1. L12 Pt3Ni (Pm-3m): DFT-PBEsol density of states within about 0.2 eV of the Fermi level 1.586 states/eV per atom, spin polarisation near the Fermi level -43.71 %, largest spin moment on one atom 0.710 μB
2. TaBaO3 (Pm-3m), (111) in-plane biaxial strain of +1%: DFT (LDA) density of states within about 0.2 eV of the Fermi level 0.222 states/eV per atom, energy relative to the unstrained cell 2.380 meV/atom, mean in-plane stress, positive in tension 3.053 GPa
3. FePd (R-3m): revTPSS density of states within about 0.2 eV of the Fermi level 0.928 states/eV per atom, mean Fermi velocity 3.722 10⁵ m/s, spin polarisation near the Fermi level -69.25 %, largest spin moment on one atom 2.981 μB [observed: FePd (CuAu type, P4/mmm): ordered moment 2.9 μB (for Fe, ordered state)]
4. WNbS3Se (P3m1), on the lattice of WVS3Se: DFT-r2SCAN density of states within about 0.2 eV of the Fermi level 0.446 states/eV per atom
5. AgIn4 (I4/mmm): PW91 density of states within about 0.2 eV of the Fermi level 0.397 states/eV per atom
6. Zn2SrSb2 (P-3m1), -1.5% uniaxial strain parallel to [11-20]: RPBE density of states within about 0.2 eV of the Fermi level 0.032 states/eV per atom, energy relative to the unstrained cell 1.519 meV/atom, uniaxial stress, positive in tension -0.931 GPa
7. AlGaNSb (R3m), 2 GPa: r2SCAN+D4 (remark: doubtful: the k-mesh, or the interpolation on it, may be too coarse) density of states within about 0.2 eV of the Fermi level 0.223 states/eV per atom, mean Fermi velocity 9.672 10⁵ m/s
8. PbAu2Ca2 (P4/mbm), [110] axis strained by +2%, remaining dimensions unchanged: DFT-PBE density of states within about 0.2 eV of the Fermi level 0.434 states/eV per atom, uniaxial stress, positive in tension 1.635 GPa
9. NbWS2Se2 (P3m1): rev-vdW-DF2 density of states within about 0.2 eV of the Fermi level 0.491 states/eV per atom, shear modulus (Hill average) 32.60 GPa, Young's modulus (Hill average) 81.21 GPa, elastic constant C11 184.6 GPa, elastic constant C12 50.80 GPa, elastic constant C13 10.51 GPa
10. β-elemental mercury: DFT-r2SCAN (remark: doubtful: it relaxed to a cell whose proportions differ from the given one's by over 8%) density of states within about 0.2 eV of the Fermi level 0.187 states/eV per atom, mean Fermi velocity 10.36 10⁵ m/s, shear modulus (Hill average) 3.23 GPa, Young's modulus (Hill average) 9.14 GPa, elastic constant C11 19.61 GPa, elastic constant C12 16.23 GPa [observed: Hg (solid, R-3m): Young's modulus 27.4 GPa (83 K)]
11. ordered GaSb0.75P0.25 (P-43m), (001) in-plane biaxial strain of -0.5%: DFT-PBEsol density of states within about 0.2 eV of the Fermi level 0.018 states/eV per atom, energy relative to the unstrained cell 0.583 meV/atom, mean in-plane stress, positive in tension -0.440 GPa
12. CuCd2O3 (Immm), +1% (100) biaxial strain, out-of-plane dimension fixed: DFT-PBEsol density of states within about 0.2 eV of the Fermi level 0.142 states/eV per atom, energy relative to the unstrained cell 2.871 meV/atom, mean in-plane stress, positive in tension 4.077 GPa
13. ordered In0.5Ga0.5 (Pm-3m): rSCAN density of states within about 0.2 eV of the Fermi level 0.394 states/eV per atom, mean Fermi velocity 15.11 10⁵ m/s
14. Al3Cu3Ni2 (C2/m), (010) in-plane biaxial strain of -1.5%: DFT (LDA) density of states within about 0.2 eV of the Fermi level 0.325 states/eV per atom, energy relative to the unstrained cell 4.616 meV/atom, mean in-plane stress, positive in tension -4.328 GPa
15. MoCoBa2O6 (Fm-3m), 10 GPa: WC density of states within about 0.2 eV of the Fermi level 0.430 states/eV per atom, spin polarisation near the Fermi level -92.49 %, largest spin moment on one atom 2.595 μB [observed: MoCoBa2O6 (Fm-3m) at ambient pressure: ordered moment 2 μB (for Co, 4 K, neutron diffraction)]
16. NiMn2 (I4/mmm): DFT-r2SCAN (remark: not the ground state) density of states within about 0.2 eV of the Fermi level 1.163 states/eV per atom, mean Fermi velocity 2.502 10⁵ m/s, spin polarisation near the Fermi level 45.60 %, largest spin moment on one atom 2.893 μB
17. Ti2SiTe6 (C2/m), (001) in-plane biaxial strain of -1%: rev-vdW-DF2 density of states within about 0.2 eV of the Fermi level 0.432 states/eV per atom, mean in-plane stress, positive in tension -0.999 GPa
18. ordered Ge0.5Si2.5C (R3m), +2% (0001) biaxial strain, out-of-plane dimension fixed: DFT-PBEsol density of states within about 0.2 eV of the Fermi level 0.228 states/eV per atom, mean in-plane stress, positive in tension 2.334 GPa
19. SnV6Sb (Pm-3), (110) in-plane biaxial strain of -2%: DFT-PBE density of states within about 0.2 eV of the Fermi level 0.971 states/eV per atom, energy relative to the unstrained cell 10.07 meV/atom, mean in-plane stress, positive in tension -5.292 GPa
20. WAl (Cmmm): DFT (LDA) density of states within about 0.2 eV of the Fermi level 0.456 states/eV per atom, mean Fermi velocity 7.488 10⁵ m/s
21. rock-salt hafnium monocarbide: DFT-PBE density of states within about 0.2 eV of the Fermi level 0.141 states/eV per atom, shear modulus (Hill average) 185.0 GPa, Young's modulus (Hill average) 441.9 GPa, elastic constant C11 514.3 GPa, elastic constant C12 104.2 GPa, elastic constant C44 172.7 GPa [observed: shear modulus 186 GPa (average shear modulus), Young's modulus 410 GPa (ceramic), C11 500 GPa, C12 114 GPa (B1 NaCl, 298 K), C44 180 GPa]
22. L10 FeNi (P4/mmm), initial space group Cmmm: DFT-PBEsol density of states within about 0.2 eV of the Fermi level 0.634 states/eV per atom, mean Fermi velocity 4.444 10⁵ m/s, spin polarisation near the Fermi level -30.80 %, largest spin moment on one atom 2.527 μB, energy relative to the CsCl type structure -161.9 meV/atom [observed: FeNi (alloy, Fm-3m): ordered moment 2.6 μB (for Fe, neutron diffuse scattering)]
23. HfMoN2 (P4/mmm): DFT-r2SCAN density of states within about 0.2 eV of the Fermi level 0.624 states/eV per atom, mean Fermi velocity 5.136 10⁵ m/s
24. ZnSc2Si (P4/mmm), 6 GPa: WC density of states within about 0.2 eV of the Fermi level 0.621 states/eV per atom, mean Fermi velocity 2.951 10⁵ m/s